Simulation summary

Li4SrP2 (space group R-3m) by PBEsol (remark: without LO-TO splitting) → highest Γ-point phonon frequency 457 cm-1
chalcopyrite CuGaSe2 (space group I-42d) by HISS (remark: without LO-TO splitting) → highest Γ-point phonon frequency 257 cm-1 [observed: highest zone-centre phonon 257 cm⁻¹ (polarised infrared reflectivity)]
Al4PAs2Sb (space group R3m) by PET-OMAD-S (machine-learned potential) (remark: without LO-TO splitting) → highest Γ-point phonon frequency 416 cm-1
cubic In2CaO4 (space group Fd-3m, No. 227), biaxial ε∥ = -3.6%, (001) plane by HSE06 (remark: without LO-TO splitting) → highest Γ-point phonon frequency 619 cm-1
monoclinic ZnCdMg4O6 (space group C2/m, No. 12) by PBEsol (remark: without LO-TO splitting) → highest Γ-point phonon frequency 603 cm-1
trigonal Ga2Li2ScCa (space group P-3m1, No. 164), lattice parameters set to CaScCu2Ga2 values by HSE06 (remark: without LO-TO splitting) → highest Γ-point phonon frequency 468 cm-1
cubic InZr7 (space group Fm-3m, No. 225) by PBEsol (remark: without LO-TO splitting) → highest Γ-point phonon frequency 166 cm-1
Hf2ZrSe6 (space group R-3) by rVV10 (remark: without LO-TO splitting) → highest Γ-point phonon frequency 217 cm-1
cubic Y3MgN (space group Pm-3m, No. 221) by r2SCAN (remark: without LO-TO splitting) → highest Γ-point phonon frequency 330 cm-1
monoclinic V2HgO6 (space group C2/m, No. 12) by PET-OMat-S (machine-learned potential) (remark: without LO-TO splitting) → highest Γ-point phonon frequency 945 cm-1
orthorhombic Ga3PN2 (space group Cmc21, No. 36) by HSE06 (remark: without LO-TO splitting) → highest Γ-point phonon frequency 629 cm-1
hexagonal GaPtHf (space group P63/mmc, No. 194) by BEEF-vdW (remark: without LO-TO splitting) → highest Γ-point phonon frequency 218 cm-1
trigonal HgZnTe2 (space group P3m1, No. 156), biaxial ε∥ = -1.5%, (11-20) plane by PBEsol (remark: without LO-TO splitting) → highest Γ-point phonon frequency 187 cm-1
trigonal HgMgTe2 (space group P3m1, No. 156) by SG4 (remark: without LO-TO splitting) → highest Γ-point phonon frequency 244 cm-1
Pb2Sn2Se2TeS (space group Cm) by HSE06 (remark: without LO-TO splitting) → highest Γ-point phonon frequency 180 cm-1
cubic Cu3AsS4 (space group P-43m, No. 215), biaxial ε∥ = +1%, (111) plane by r2SCAN (remark: without LO-TO splitting) → highest Γ-point phonon frequency 320 cm-1
TiNb2WN4 (space group P3m1) by PBEsol (remark: without LO-TO splitting) → highest Γ-point phonon frequency 627 cm-1
AlTi2N MAX phase, under biaxial strain of +1% in the (0001) plane, other dimensions fixed by r2SCAN (remark: without LO-TO splitting) → highest Γ-point phonon frequency 584 cm-1
rhombohedral GaAgNiLa (space group R3m, No. 160), lattice parameters set to LaNiCuGa values by r2SCAN (remark: without LO-TO splitting) → highest Γ-point phonon frequency 235 cm-1
NaAg2InCl6 (space group R3) by HSE06 (remark: without LO-TO splitting) → highest Γ-point phonon frequency 272 cm-1
trigonal Al3In3As2Sb4 (space group P3m1, No. 156), lattice parameters set to In3Al3P2Sb4 values by PET-MAD-S 1.6 (machine-learned potential) (remark: without LO-TO splitting) → highest Γ-point phonon frequency 357 cm-1
NbRh3Ga2 (space group P4/mmm) by HSE06 (remark: without LO-TO splitting) → highest Γ-point phonon frequency 251 cm-1
tetragonal Rh2TiHf3 (space group P4/mmm, No. 123) by PBEsol (remark: without LO-TO splitting) → highest Γ-point phonon frequency 241 cm-1
hexagonal AlCd2 (space group P-62m, No. 189) by PBEsol (remark: without LO-TO splitting) → highest Γ-point phonon frequency 204 cm-1
orthorhombic AgPtBa6 (space group Amm2, No. 38), lattice parameters set to Ca6PtAg values by PBEsol (remark: without LO-TO splitting) → highest Γ-point phonon frequency 120 cm-1
ZnAt2 (space group P-3m1) by rVV10 (remark: without LO-TO splitting) → highest Γ-point phonon frequency 134 cm-1
hexagonal MgSnSe2 (space group P63mc, No. 186), +1.6% strain applied along the [1-100] axis by BEEF-vdW (remark: doubtful: the differences between the cells may be largely numerical noise or rounding; without LO-TO splitting) → highest Γ-point phonon frequency 289 cm-1
orthorhombic Zr2CaTeO8 (space group Cmmm, No. 65), biaxial ε∥ = -1.5%, (001) plane by HSE06 (remark: without LO-TO splitting) → highest Γ-point phonon frequency 840 cm-1
tetragonal AlCu8 (space group I4/mmm, No. 139) by PET-OMat-S (machine-learned potential) (remark: without LO-TO splitting) → highest Γ-point phonon frequency 284 cm-1
Ba2MgIn3 (space group Cm) by HSE06 (remark: without LO-TO splitting) → highest Γ-point phonon frequency 215 cm-1
monoclinic SnAg4In (space group C2/m, No. 12) by r2SCAN (remark: without LO-TO splitting) → highest Γ-point phonon frequency 146 cm-1
cubic AlCa3O (space group Pm-3m, No. 221), +0.5% strain applied along the [110] axis by MACE-MPA-0 (machine-learned potential) (remark: without LO-TO splitting) → highest Γ-point phonon frequency 263 cm-1